Calculated properties

Compound & Symmetry & System & expt. & Theory & Result \\
\hline
tetragonal Pd18Ta2Cd3Mg & I4mm & - & - & r²SCAN & lattice constant a 5.578 Å; lattice constant c 24.02 Å; density 11.72 g/cm³; mean distance to the nearest neighbour 2.754 Å \\
trigonal NiCo2NbSi5 & P3m1 & +1% uniaxial deformation along [1-100] & - & r²SCAN & lattice constant a 3.854 Å; lattice constant c 9.501 Å; density 5.606 g/cm³; mean distance to the nearest neighbour 2.316 Å; shortest distance from Si to its first shell of neighbours 2.274 Å; longest distance from Si to its first shell of neighbours 2.798 Å \\
monoclinic Pb3Sn3S2Te4 & Pm & -0.5% uniaxial deformation along [100] & - & HSE & lattice constant a 7.629 Å; lattice constant b 4.418 Å; lattice constant c 11.09 Å; density 6.897 g/cm³; mean distance to the nearest neighbour 2.906 Å; shortest distance from Sn to its first shell of neighbours 2.677 Å \\
N-Nb2O5 & C2/m & -2% biaxial strain in the (001) plane & unstrained Nb2O5 (phase not stated): density = 4.47 g/cm³ & HSE & lattice constant a 28.08 Å; lattice constant b 3.709 Å; lattice constant c 17.66 Å; density 4.651 g/cm³; mean distance to the nearest neighbour 1.834 Å; shortest distance from O to its first shell of neighbours 1.732 Å \\
NiPtCu12 & P-1 & - & - & r²SCAN & lattice constant a 4.406 Å; lattice constant b 5.137 Å; lattice constant c 8.003 Å; density 10.32 g/cm³; mean distance to the nearest neighbour 2.514 Å \\
Sr2Ti2Sb2OF2 & I4/mmm & -1% biaxial strain in the (001) plane & unstrained Sr2Ti2Sb2OF2 (I4/mmm): a = 4.109 Å & r²SCAN & lattice constant a 4.064 Å; lattice constant c 21.30 Å; density 5.364 g/cm³; mean distance to the nearest neighbour 2.417 Å; shortest distance from F to its first shell of neighbours 2.478 Å; longest distance from F to its first shell of neighbours 2.478 Å \\
rhombohedral Ti2Zr2HfO10 & R3m & at 15 GPa & - & r²SCAN & lattice constant a 3.480 Å; lattice constant c 41.74 Å; density 7.019 g/cm³; mean distance to the nearest neighbour 2.067 Å; shortest distance from Ti to its first shell of neighbours 1.943 Å; longest distance from Ti to its first shell of neighbours 2.098 Å \\
orthorhombic CaVO3 & Pnma & - & b = 7.521 Å (on the paper's own axes), density = 4.291 g/cm³ (perovskite type, X-ray cell volume) & r²SCAN & lattice constant a 5.328 Å; lattice constant b 7.496 Å; lattice constant c 5.292 Å; density 4.369 g/cm³; mean distance to the nearest neighbour 1.999 Å \\
Pd6BBi2 & Fm-3m & - & - & r²SCAN & lattice constant a 8.425 Å; density 11.86 g/cm³; mean distance to the nearest neighbour 2.308 Å \\
tetragonal thallium indium ditelluride & I4/mcm & - & a = 8.478, c = 7.186 Å (diffraction) & r²SCAN & lattice constant a 8.658 Å; lattice constant c 7.281 Å; density 6.990 g/cm³; mean distance to the nearest neighbour 3.035 Å \\
trigonal Mn2MgO8 & P-3m1 & - & - & r²SCAN+D3(BJ) & lattice constant a 5.544 Å; lattice constant c 5.603 Å; density 2.919 g/cm³; mean distance to the nearest neighbour 1.629 Å \\
rhombohedral Ti2Hf3Pb5O15 & R3m & at 10 GPa & - & HSE & lattice constant a 5.621 Å; lattice constant c 34.73 Å; density 9.998 g/cm³; mean distance to the nearest neighbour 2.052 Å; shortest distance from Pb to its first shell of neighbours 2.452 Å; longest distance from Pb to its first shell of neighbours 2.543 Å \\
Mn2GeSe4 & I-42m & - & Mn2GeSe4 (orthorhombic): density = 5.062 g/cm³ (X-ray density from lattice parameters) & GGA-PBEsol & lattice constant a 5.519 Å; lattice constant c 10.99 Å; density 4.945 g/cm³; mean distance to the nearest neighbour 2.410 Å; shortest distance from Ge to its first shell of neighbours 2.396 Å; longest distance from Ge to its first shell of neighbours 2.396 Å \\
orthorhombic Al7Cu4Rh & Cmm2 & at 16 GPa & - & r²SCAN & lattice constant a 4.533 Å; lattice constant b 8.136 Å; lattice constant c 8.269 Å; density 5.946 g/cm³; mean distance to the nearest neighbour 2.359 Å; mean distance from the Rh site to its first shell of neighbours 2.326 Å \\
tetragonal GaZn3Au4Ca2 & P-4m2 & -4.5% uniaxial deformation along [110] & - & r²SCAN & lattice constant a 4.178 Å; lattice constant c 11.34 Å; density 9.532 g/cm³; mean distance to the nearest neighbour 2.678 Å; shortest distance from Zn to its first shell of neighbours 2.527 Å; longest distance from Zn to its first shell of neighbours 2.629 Å \\
orthorhombic AlPd5 & Pmmn & - & - & r²SCAN & lattice constant a 3.874 Å; lattice constant b 8.234 Å; lattice constant c 5.504 Å; density 10.58 g/cm³; mean distance to the nearest neighbour 2.705 Å \\